[PET-MAD-S 1.6 (machine-learned potential)] ScRhGaAl4 [P4/mmm]: Voigt–Reuss–Hill shear modulus = 65.80 GPa, modulus of elasticity (Hill average) = 160.1 GPa, elastic stiffness c11 = 207.2 GPa, elastic stiffness c12 = 24.63 GPa, elastic stiffness c13 = 51.97 GPa, elastic stiffness c33 = 175.7 GPa
[WC] ordered Mg0.5Zn0.5Sr [Fm-3m], lattice parameters set to MgLa2Zn values: density of states N(E) averaged over approximately E_F ± 0.2 eV = 0.574 states/eV per atom, average Fermi velocity = 4.976 10⁵ m/s
[LDA] C15 Cr2Ti, uniaxial strain ε = +1% along [111] (remark: without LO-TO splitting): highest-frequency Γ mode without LO–TO splitting = 440 1/cm
[optB88-vdW] WNb4Ta [C2/m] (remark: doubtful: it includes the strain energy of another functional's geometry): ΔE_mix vs. C2/m Ta5W and C2/m Nb5W = 3.347 meV per atom
[HSE06] InPdZr [Cmcm]: density of states N(E) averaged over approximately E_F ± 0.2 eV = 0.476 states/eV per atom
[optB88-vdW] tetragonal SrHfO3 [I4/mcm], +1% biaxial strain in the (001) plane: atomic volume = 14 Å³ per atom
[SevenNet-l3i5 (machine-learned potential)] ordered Sn0.25Si0.75 [R3m], (0001) plane strained biaxially by +0.8%: strain energy per atom = 1.170 meV per atom, mean biaxial stress (tension positive) = 0.977 GPa
[r²SCAN+D3(BJ)] Al5Ga2As2Sb5 [R3m]: theoretical band gap = 0.7 eV
[r2SCAN] ScAlN2 [P3m1], -0.75% uniaxial strain along [11-20] (remark: without LO-TO splitting): highest-frequency Γ mode without LO–TO splitting = 693 1/cm
[AM05] L21 AlNi2Mn: net magnetization = 1.0 Bohr magnetons per atom
[r2SCAN] Cs2Cd2BrCl5 [Cm]: ΔE_f = -1.7 eV per atom
[PBEsol] NbYO4 [P2/c]: polycrystalline shear wave velocity = 3.514 km/s, Debye characteristic temperature from elastic data = 510.9 K
[r2SCAN] PtTiSi [F-43m], P = 8 GPa (remark: without LO-TO splitting): highest-frequency Γ mode without LO–TO splitting = 318 1/cm
[r2SCAN] In2Mg3Se6 [R3]: elastic stiffness c33 = 64.40 GPa, elastic stiffness c44 = 14.64 GPa, largest normal-mode wavenumber at the simulation cell's Brillouin-zone center = 329.5 1/cm, Poisson's ratio (Voigt–Reuss–Hill average) = 0.296, polycrystalline longitudinal elastic wave velocity v_l = 3.574 km/s, polycrystalline shear wave velocity = 1.923 km/s
[r2SCAN] Pd7Ti [Fm-3m]: density = 11.07 g/cc, average nearest-neighbor distance ⟨d_NN⟩ = 2.760 angstrom, lattice parameter a = 7.806 angstrom, avg. NN distance at the Pd site (12 neighbors) = 2.760 angstrom
[r2SCAN] VCuAs [P4/nmm]: ΔE_f = -0.3 eV per atom
[PBEsol] YRhC2 [Amm2], +1% uniaxial strain along [010] (remark: doubtful): average Fermi velocity = 3.556 10⁵ m/s
[MS0] B2 CoSi, +1% strain along the [001] axis, no transverse cell relaxation: density of states N(E) averaged over approximately E_F ± 0.2 eV = 0.129 states/eV per atom, spin polarisation near the Fermi level = 41.64 %, largest atomic spin magnetic moment = 0.965 Bohr magnetons, strain energy per atom = 1.177 meV per atom, uniaxial stress σ (positive in tension) = 3.316 GPa
[r2SCAN] antiperovskite Li3TeH: density = 3.356 g/cc, average nearest-neighbor distance ⟨d_NN⟩ = 2.272 angstrom, lattice parameter a = 4.197 angstrom, avg. NN distance at the Li site (2 neighbors) = 2.099 angstrom; vs experiment: a = 4.222 Å (cubic antiperovskite, 300 K, powder XRD)
[r²SCAN+rVV10] Zn2Pb2Se3Te [R3m]: ΔE_f = -0.5 eV per atom
[PBEsol] TaLuSe4 [P2/c], uniaxial strain ε = -3% along [010]: strain energy per atom = 4.961 meV per atom, uniaxial stress σ (positive in tension) = -2.260 GPa
[vdW-DF3-opt1] Ag3NbS2TeSe [Cm]: reciprocal of the direction-averaged inverse hole effective mass = 0.572 m_0
[r2SCAN] MgCN2 [R-3m], +0.75% [11-20]/[1-100] shear strain (remark: without LO-TO splitting): highest-frequency Γ mode without LO–TO splitting = 2142 1/cm
[N12] SnPb5Te6 [C2/m], (100) plane strained biaxially by +1.5%: strain energy per atom = 2.586 meV per atom, mean biaxial stress (tension positive) = 0.855 GPa